Calculated properties

| crystal | space group | case | method | result | expt. |
|---|---|---|---|---|---|
| SiO2 (silicon(IV) oxide) | Fd-3m | - | hybrid DFT (HSE06) | theoretical direct gap Eg^dir 7.17 eV; mass density 1.97 g/cm3; E_compound − E_competing phases 12 meV atom⁻¹ | density = 2.2 g/cm³ (β-cristobalite); SiO2 (P42/mnm): optical gap = 8.75 eV (single crystal, 290 K, optical absorption threshold) |
| Rb3GeTe3 | C2/c | - | r²SCAN+rVV10 | bulk modulus 14 GPa | - |
| GdP5 | P21/m | - | DFT (r2SCAN) | magnetic moment per atom 0.00 μB per atom | - |
| ZrSnO4 | P2/c | - | DD-r²SCANH with spin-orbit coupling | theoretical Eg 6.23 eV | - |
| TeSO4 | Cc | (130)-oriented surface | DFT (r2SCAN) | surface energy 0.44 J/m^2 | - |
| Y4Ni4Ga | C2/m | - | DFT (r2SCAN) | mass density 6.34 g/cm3; E_compound − E_competing phases 13 meV atom⁻¹; cohesive energy Ec 4.68 eV per atom; density of states at the Fermi level 0.72 per eV per atom | - |
| MgNbN2 | P63/mmc | - | DFT (r2SCAN) | rigidity modulus 152 GPa; tensile modulus 374 GPa | - |
| Zr2Cu | I4/mmm | - | DFT (r2SCAN) | particle elongation (Gibbs–Wulff construction) 1.02; flatness of the equilibrium crystal habit 1; area fraction of the dominant facet family in the Wulff shape 45.2 %; Wulff-averaged surface energy 1.84 J/m^2; energy of formation of a 5 nm nanocrystal 0.151 eV per atom; particle sphericity from the Wulff construction 0.95 | - |
| Li3Cd3Sn | P63/m | - | DFT (r2SCAN) | magnetic moment per atom 0.00 μB per atom | - |
| Ta11V4 | P42/mnm | (110)-oriented surface | DFT (r2SCAN) | electron work function 4.11 eV | - |
| ordered Ga0.25Al0.75Sb | P-43m | beryllium replacing gallium (BeGa) | the study of a defect (r²SCAN+rVV10, against HSE06's band edges) | ΔHf of the defect at EF = E_VBM + Eg/2 in its most favorable growth limit 0.18 eV | - |
| BaAg2GeS4 | I-42m | - | a fit to the RPA's screening (on r²SCAN's bands) | inverse screening radius 1.28 Å⁻¹ | - |
| Sc7ZrMo12O48 | P1 | - | DFT (r2SCAN) | atomic volume 18.3 A^3/atom | - |
| CaMnP2O7 (calcium manganese diphosphate) | P-1 | - | r²SCAN+U | formation energy of a surface O vacancy 4.39 eV | - |
| Zr2PtAl3 | R-3m | (11-23)-oriented surface | DFT (r2SCAN) | surface energy 1.92 J/m^2 | - |
| SrCaLaBiO6 | Pc | - | r²SCAN+rVV10 | bulk modulus 123 GPa | - |